DFT results

Formula & Symmetry & Case & Theory & Remark & Result & lab value \\
\hline
Cd2HfTiO6 & I4/m, #87 & - & PBE & - & hole mass (harmonic mean over directions) 2.493 m_e & - \\
AlBN2 & Cm, #8 & - & r2SCAN+rVV10 & - & mean electron effective mass 0.76 electron masses & - \\
Ga4Se3S & P3m1 & -2% biaxial strain in the (0001) plane & PBE+D3(BJ) & - & hole mass (harmonic mean over directions) 0.304 m_e; energy relative to the unstrained cell 7.681 meV/atom; mean in-plane stress, positive in tension -2.525 GPa & - \\
NiSi2 & Fm-3m & - & WC & - & density of states within about 0.2 eV of the Fermi level 0.295 states/eV per atom; mean Fermi velocity 6.831 10⁵ m/s & - \\
Ti3Pb3S2O2 & C2, #5 & - & LDA & - & density of states within about 0.2 eV of the Fermi level 0.781 states/eV per atom; largest spin moment on one atom 0.000 μB & - \\
KTbCo2F8 & I422, #97 & - & PBE+U & - & formation energy -3.14 eV per atom & - \\
GaAlN2 & P3m1, #156 & -1% biaxial strain in the (0001) plane & PBE+D3 & - & volume 10.9 Å³ per atom & - \\
Na3LiCl3I & R3m & +1% biaxial strain in the (0001) plane & PBEsol & - & volume 23.4 Å³ per atom & - \\
kyawthuite (BiSbO4) & C2/c, #15 & +2% biaxial strain in the (001) plane & WC & - & calculated band gap 2.50 eV & - \\
InGaS2 & P-6m2, #187 & - & optB88-vdW & - & volume 24.6 Å³ per atom & - \\
Ru4Ge3Si & R3 & - & PET-MAD-S 1.6 (machine-learned potential) & - & lowest optical phonon at the zone centre (negative if imaginary) 108.4 cm⁻¹ & - \\
KYS2 & R-3m, #166 & +3% uniaxial strain along [1-100] & PBE & - & lattice constant c 21.94 Å; density 2.999 g/cm³; mean distance to the nearest neighbour 2.883 Å; shortest distance from K to its first shell of neighbours 3.217 Å; longest distance from K to its first shell of neighbours 3.241 Å; mean transverse strain -0.678 % & unstrained KYS2 (R-3m): c = 21.884 Å (X-ray diffraction) \\
Mn2SeTe & - & isolated sheet & AM05 & not the ground state & formation energy -0.01 eV per atom & - \\
KAlSTe & Pmm2 & - & r2SCAN & - & volume 32.2 Å³ per atom & - \\
HfZrCl8 & P-1, #2 & -3.6% biaxial strain in the (100) plane & PBE+D3(BJ) & - & volume 26.7 Å³ per atom & - \\
MgZnSe2 & P63mc, #186 & - & PET-MAD-S 1.6 (machine-learned potential) & - & shear modulus (Hill average) 22.27 GPa; Young's modulus (Hill average) 58.58 GPa; elastic constant C11 84.75 GPa; elastic constant C12 39.53 GPa; elastic constant C13 32.22 GPa; elastic constant C33 98.62 GPa & - \\